{"formula": "VZrCN", "sg": "P4/nmm, #129", "xc": "MACE-MPA-0 (machine-learned potential)", "volume [Å³/atom]": 11.0}
{"formula": "ordered In0.4Ga0.6N", "sg": "I-4m2, #119", "xc": "BEEF-vdW", "calculated bandgap energy [eV]": 0.37, "expt.": "In0.4Ga0.6N (alloy, P63mc): band gap 2.05 eV (film, optical transmission)"}
{"formula": "NaKTe", "sg": "P-62m", "xc": "r2SCAN", "volume [Å³/atom]": 36.8, "expt.": "NaKTe (Pnma): volume 33.78 Å³/atom (diffraction)"}
{"formula": "PdInBi", "sg": "P6_3mc, #186", "xc": "r²SCAN+rVV10", "density of electronic states g(E) within roughly 0.2 eV on either side of the Fermi level [states/eV per atom]": 0.467}
{"formula": "NbIr", "sg": "P4/mmm, #123", "xc": "vdW-DF3-opt1", "volume [Å³/atom]": 15.7, "expt.": "volume 15.68 Å³/atom (diffraction)"}
{"formula": "GaBNAs", "sg": "P-6m2", "case": "-1% biaxial strain in the (0001) plane", "xc": "LDA", "calculated lowest direct bandgap [eV]": 0.380}
{"formula": "ordered InP0.4As0.6", "sg": "Cm, #8", "case": "under 6 GPa", "xc": "MACE-MPA-0 (machine-learned potential)", "remark": "without LO-TO splitting", "maximum zone-center phonon frequency (no LO-TO splitting) [1/cm]": 350}
{"formula": "Si3Al5", "sg": "Cmmm, #65", "xc": "LDA", "volume [Å³/atom]": 15.0}
{"formula": "TiRuPtCu", "sg": "Pmmm, #47", "xc": "WC", "density of electronic states g(E) within roughly 0.2 eV on either side of the Fermi level [states/eV per atom]": 0.957, "mean Fermi speed [10⁵ m/s]": 2.580}
{"formula": "Sc2InAlN4", "sg": "P4mm", "xc": "r2SCAN", "calculated bandgap energy [eV]": 0.60}
{"formula": "Zn5S2SeTe2", "sg": "R3m", "xc": "r2SCAN", "electron effective mass m* [mₑ]": 0.15}
{"formula": "Y2SnN", "sg": "R-3m, #166", "xc": "SevenNet-l3i5 (machine-learned potential)", "E_f [eV/atom]": -1.22}
{"formula": "Ag2UO4", "sg": "I4/mmm", "xc": "HSE06", "single-crystal elastic constant C13 [GPa]": 65.18, "single-crystal elastic constant C33 [GPa]": 144.2, "single-crystal elastic constant C44 [GPa]": 13.84, "ν_H": 0.372}
{"formula": "InGa2Al3As4Sb2", "sg": "Cm", "case": "+3% uniaxial strain along [100], other dimensions held", "xc": "PBEsol", "total energy per atom referenced to zero strain [meV atom⁻¹]": 7.652, "uniaxial stress σ (positive in tension) [GPa]": 3.106}
{"formula": "beta-WB", "sg": "Cmcm", "case": "+2.4% uniaxial strain along [010], other dimensions held", "xc": "r²SCAN-L", "density of electronic states g(E) within roughly 0.2 eV on either side of the Fermi level [states/eV per atom]": 0.424, "mean Fermi speed [10⁵ m/s]": 6.373, "total energy per atom referenced to zero strain [meV atom⁻¹]": 8.433, "uniaxial stress σ (positive in tension) [GPa]": 11.10}
{"formula": "NaAgMgSnS4", "sg": "I-4, #82", "xc": "MACE-MPA-0 (machine-learned potential)", "E_f [eV/atom]": -0.75}
{"formula": "Ba2CuZn", "sg": "R3m, #160", "case": "under 3 GPa", "xc": "r2SCAN", "relative change in volume ΔV/V_0 [%]": -15.97}
{"formula": "WRuCoCu", "sg": "Pmmm, #47", "xc": "PET-OMat-S (machine-learned potential)", "Hill-averaged shear modulus G_H [GPa]": 101.1, "aggregate Young's modulus Y (VRH) [GPa]": 266.4, "ν_H": 0.317, "aggregate compressional wave velocity V_P [km s⁻¹]": 5.386, "S-wave velocity of the polycrystalline material [km s⁻¹]": 2.789, "Debye temperature from elastic constants [K]": 395.2}
{"formula": "AuAlS2", "sg": "R-3m, #166", "case": "+2% equibiaxial strain in (0001)", "xc": "r2SCAN", "(0001) out-of-plane strain [%]": -0.587}
{"formula": "MgHfSiO5", "sg": "C2/c, #15", "xc": "PBEsol", "remark": "without LO-TO splitting", "maximum zone-center phonon frequency (no LO-TO splitting) [1/cm]": 977}
{"formula": "SrCaNi2C2", "sg": "Fmmm, #69", "xc": "vdW-DF-cx", "density of electronic states g(E) within roughly 0.4 eV on either side of the Fermi level [states/eV per atom]": 0.454, "mixing energy relative to CaNiC and SrNiC in the P42/mmc structure [meV atom⁻¹]": 10.40}
{"formula": "HfSnSe2Te2", "sg": "C2/m, #12", "case": "-1% equibiaxial strain in (100)", "xc": "rVV10", "volume [Å³/atom]": 29.7}
{"formula": "BaSrZn2Ge2", "sg": "P-3m1, #164", "xc": "PBEsol", "bulk elastic modulus [GPa]": 49}
{"formula": "Ag3Al", "sg": "Pmm2, #25", "xc": "r2SCAN", "remark": "doubtful", "mean Fermi speed [10⁵ m/s]": 9.713}